## barium azide (Ba(N3)2) (I422)
r²SCAN results
volume: 17.2 Å^3/atom

## KAuS (Cmcm)
GGA-PBE results
volumetric mass density: 4.98 g/cc
energy relative to the most stable decomposition products: 10 meV/atom
atomization energy per atom: 3.11 eV per atom

## CdMnI4 (I-4)
r2SCAN+rVV10 results
computed energy gap: 2.65 eV

## Na2 O3 Ti1 (Imm2)
r2SCAN+rVV10 results
volume: 11.4 Å^3/atom

## B6 Re1 U2 (Pbam)
r²SCAN results
net magnetization: 0.00 μB/atom

## Cu1 Li1 Mo1 O4 (I-4)
GGA-PBE results
volumetric mass density: 3.90 g/cc
energy relative to the most stable decomposition products: 48 meV/atom
atomization energy per atom: 5.12 eV per atom

## titanium borate (TiBO3) (C2/c)
r2SCANh results
net magnetization: 0.20 μB/atom

## As1 La1 O3 (Pnma)
HSE results
computed smallest valence-to-conduction band separation at the same k-point: 4.34 eV

## barium monoferrite (BaFe2O4) (C2)
r2SCAN+U results
volumetric mass density: 4.55 g/cc
energy relative to the most stable decomposition products: -36 meV/atom
measured: BaFe2O4 (hexagonal, P63/mmc): density = 4.78 g/cm³ (298 K, X-ray)

## Al2 Bi1 I7 (P2_1/m)
HSE results
computed energy gap: 1.34 eV

## F2 Hf2 O4 Sr1 (C2/c)
r2SCAN+rVV10 results
net magnetization: 0.00 μB/atom

## Mn2Cl5 (C2/m)
r2SCAN+rVV10 results
computed smallest valence-to-conduction band separation at the same k-point: 0.53 eV

## arsenic trioxide (As2O3) (Fdd2)
r2SCAN+rVV10 results
volume: 16.0 Å^3/atom
measured: As2O3 (P21/c): volume = 15.41 Å³/atom (diffraction)

## Au1 In1 Mg1 (P-62m)
GGA-PBE results
volumetric mass density: 8.90 g/cc
energy relative to the most stable decomposition products: 30 meV/atom
atomization energy per atom: 2.66 eV per atom
density of states at the Fermi level: 0.33 per eV per atom

## Al1 Li1 Lu1 Pt1 (F-43m)
the learned potential PET-MAD, at its own relaxed structure and not DFT's results
MLIP-optimized volume: 16.77 Å^3/atom
ΔE_f (MLIP-only relaxation): -0.918 eV per atom
MLIP hull distance at the MLIP-optimized geometry: 12 meV/atom

## Ni3 O8 Rb4 Rh1 (Amm2)
r²SCAN results
E_f: -1.25 eV per atom